[PBE, from the optical spectrum] LuPdZn [P-62m], wavelength: 633, thickness: 10: ωp,intra = 3.74 eV
[DD-RSH-CAM with spin-orbit coupling] LiMgSb [Pnma]: computed minimum direct energy gap less the fundamental gap with the dielectric-dependent range-separated hybrid DD-RSH-CAM = 0.53 eV
[HSE06+D3] HfGeTe4 [Cmc21]: computed bandgap = 0.6 eV; vs experimental value: optical gap = 0.6 eV (assuming an indirect gap, at room temperature, from a Tauc plot of absorption)
[harmonic phonons (r2SCAN+U, with PBEsol+U's Born charges)] perovskite iron(II) titanate: lowest optical phonon frequency at Γ from r2SCAN+U (negative if imaginary) = -129 cm-1, r2SCAN+U wavenumber of the highest optical mode at Γ excluding the non-analytical term = 760 cm-1, min ωph(q) over cell-doubling q (r2SCAN+U, < 0 if imaginary) = -76 cm-1, imaginary soft-mode frequency from r2SCAN with a Hubbard U correction (most negative value, 0 if none) = -129 cm-1, highest r2SCAN+U phonon frequency = 760 cm-1; vs experimental value: FeTiO3 (ilmenite, R-3): highest zone-centre phonon = 681.7 cm⁻¹ (300 K, Raman spectroscopy)
[r2SCAN+rVV10] Tl2CaSe2 [R-3m]: average volume per atom = 30 Å3/atom
[r2SCAN meta-GGA] Fe4ZnB4 [Pmmn]: compression modulus = 210 GPa
[r2SCAN meta-GGA] magnesium tungstate (MgWO4) [I41/a]: total magnetic moment per atom = 0.0 μB per atom
[r2SCAN+rVV10] B2 PdAl [Pm-3m]: spectral width of the transparent region above the lowest plasmon frequency = 0.00 eV, width of the hyperbolic energy window = 0.00 eV, CIELAB chroma = 48, CIELAB lightness = 79, a* value = 29, b* = 38
[r2SCAN meta-GGA] LiTaN2 [I41/amd]: D_calc = 8.92 g/cm³, E_coh = 6.05 eV per atom
[r2SCAN meta-GGA] Cs10Zr5AsF27 [Cm]: ΔEf = -3.5 eV per atom
[r2SCAN, from the Fermi surface] Hf5Tc2Ni3Sb5 [C2]: average plasma frequency = 1.32 eV
[optB86b-vdW] InI [Fm-3m]: computed lowest direct bandgap = 1.12 eV